First-principles data

crystal  symmetry  system  theory  result  observed
Ba₂CdPuO₆  P2₁/c  -  r²SCAN+U  barium electric field gradient (V_zz) -5.48 ×10²¹ V/m²; EFG asymmetry (Ba) 0.19; Ba quadrupolar coupling constant C_Q (absolute value) 31.3 MHz; highest ν_NQR(Ba) 15.7 MHz; cadmium electric field gradient (V_zz) -0.82 ×10²¹ V/m²; EFG asymmetry (Cd) 0.70  -
CeZn  Pm3̄m  -  r2SCAN  shortest Ce–Zn bond length 3.19 Å  -
PtCu₂Zn  I4̄m2  -  r2SCAN  hyperbolic bandwidth 0.00 eV; average imaginary part of the interband relative permittivity (800–2500 nm) 23  -
ScH2I3  P63/mmc  -  r²SCAN+rVV10  density-of-states mass of conduction electrons 1.0 m0; effective density of states at the conduction band edge at room temperature 2.6e+19 cm^-3; energy separation to the next conduction band 1.09 eV; hole effective mass 1.2 m0; hole DOS mass m_dh 1.1 m0; valence-band effective DOS at room temperature 3.1e+19 cm^-3  -
hexagonal gadolinium(III) oxide  P3̄m1  -  r2SCAN  elastic shear modulus 50.0 GPa; Young's modulus (Y) 134 GPa; lateral contraction ratio ν 0.35; mass density 8.48 g/cm³; hydrostatic bulk modulus 140 GPa; universal elastic anisotropy index 4.1  Gd2O3 (C-type cubic, Ia-3): bulk modulus = 188 GPa (B0' fixed at 4); Gd2O3 (C2/m): shear modulus = 58.8 GPa (polycrystal, room-temperature moduli extrapolated linearly to zero porosity); Gd2O3 (cubic, Ia-3): Poisson's ratio = 0.276 (293 K); Gd2O3 (phase not stated): Young's modulus = 124 GPa (ceramic, containing about 2% Tb, sintered at 1500 C), density = 7.407 g/cm³ (powder, 288 K, printed as relative density)
Fr2LiYI6  Fm-3m  -  r²SCAN+rVV10  shortest Li–I bond length 2.95 Å; shortest Y–I bond length 3.00 Å; shortest Fr–I bond length 4.21 Å  -
NbRu2Pd  P4/mmm  -  r2SCAN  plasma energy 6.23 eV; square root of the mean-square Fermi velocity 5.62 ×10⁵ m/s; product of electrical resistivity ρ and carrier mean free path λ 7.83 ×10⁻¹⁶ Ω m²; minimum plasma energy ħω_p 5.82 eV; maximum plasma energy ħω_p 6.43 eV; ρλ along the most favorable axis 7.33 ×10⁻¹⁶ Ω m²  -
Na₂ZnHf₂Se₆  C2/m  -  r²SCAN + spin-orbit coupling  valence-band spin splitting 0.00 meV; k-linear spin-splitting coefficient of the valence band 0.00 eV Å; conduction-band spin splitting 0.00 meV; spin-splitting coefficient α_CB 0.00 eV Å  -
GdPd₃As₂  C2/m  155Gd Mössbauer spectrum  r2SCAN  mean IS (vs. SmPd₃ source) 0.64 mm/s  -
Hf6Sn2C  Fm-3m  -  r2SCAN  K_0 136 GPa  -
CuAu  C2/m  -  r2SCAN  Fermi-level density of states 0.25 per eV per atom  -
SrScAs  I4/mmm  -  r²SCAN+rVV10  bare Drude plasma energy 2.23 eV; minimum Drude plasma frequency over polarization directions 0.93 eV; energy of the lowest plasmon mode 13.79 eV; solar absorptivity of the opaque material 67 %; VLT (10 nm film) 59 %; hyperbolic bandwidth 0.14 eV  -
NaLiPbCl₄  Imma  -  r²SCAN+rVV10  sodium electric field gradient (V_zz) 0.41 ×10²¹ V/m²; EFG asymmetry (Na) 0.13; Na quadrupolar coupling constant C_Q (absolute value) 1.04 MHz; highest ν_NQR(Na) 0.522 MHz; lithium electric field gradient (V_zz) -0.053 ×10²¹ V/m²; EFG asymmetry (Li) 0.71  -
Y₆Ru₅Zn  Immm  -  r2SCAN  plasma energy 4.34 eV; square root of the mean-square Fermi velocity 5.44 ×10⁵ m/s; product of electrical resistivity ρ and carrier mean free path λ 15.1 ×10⁻¹⁶ Ω m²; minimum plasma energy ħω_p 4.22 eV; maximum plasma energy ħω_p 4.49 eV; ρλ along the most favorable axis 13.8 ×10⁻¹⁶ Ω m²  -
RbSH·H₂O  Cmc2₁  -  r²SCAN+rVV10  rubidium electric field gradient (V_zz) 1.22 ×10²¹ V/m²; EFG asymmetry (Rb) 0.87; Rb quadrupolar coupling constant C_Q (absolute value) 3.93 MHz; highest ν_NQR(Rb) 2.20 MHz; oxygen electric field gradient (V_zz) -12.6 ×10²¹ V/m²; EFG asymmetry (O) 0.82  -
indium monosulfide  C2/m  -  r²SCAN+rVV10  in-plane effective electron mass m*_e,∥ 0.29 m0; density-of-states mass of conduction electrons 0.55 m0; effective density of states at the conduction band edge at room temperature 1e+19 cm^-3; energy separation to the next conduction band 1.86 eV; hole effective mass 0.41 m0; in-plane hole effective mass m*_h,∥ 0.42 m0  -
C₁₂H₈AgN₃O₃S  P1̄  -  r²SCAN+rVV10  single-crystal elastic constant C24 -1.5 GPa; single-crystal elastic constant C25 0.6 GPa; single-crystal elastic constant C26 3.0 GPa; single-crystal elastic constant C34 -0.8 GPa; single-crystal elastic constant C35 6.6 GPa; single-crystal elastic constant C36 3.1 GPa  -
CaLa₃Zn₂  Pmc2₁  -  r2SCAN  interband contribution to ε_2 at 0.5 eV 62; interband contribution to ε_2 at 0.75 eV 49; interband contribution to ε_2 at 1 eV 43; interband contribution to ε_2 at 1.25 eV 36; interband contribution to ε_2 at 1.5 eV 30; interband contribution to ε_2 at 2 eV 21  -
PtCu₈  I4/mmm  -  r2SCAN  smallest copper–copper separation d_min 2.50 Å; shortest Pt–Cu bond length 2.59 Å  -
Sc₂MgZn₁₆  R3m  -  r2SCAN  reflectance at 450 nm 65 %; reflectance at 550 nm 60 %; reflectance at 633 nm 58 %; reflectance at 650 nm 58 %  -
AlTa₃N₄  Pm3̄m  -  r2SCAN  Fermi-level density of states 0.44 per eV per atom  -
PaFeSi₂  Pnma  -  r2SCAN  DOS(E_F) (with SOC) 0.69 per eV per atom  -
C15H12N4O4S  P-1  -  HSE06  computed band gap 2.8 eV  -
YZr₂Ga₆  P6/mmm  -  r2SCAN  smallest gallium–gallium separation d_min 2.34 Å; shortest Zr–Ga bond length 3.04 Å; shortest Y–Ga bond length 3.06 Å  -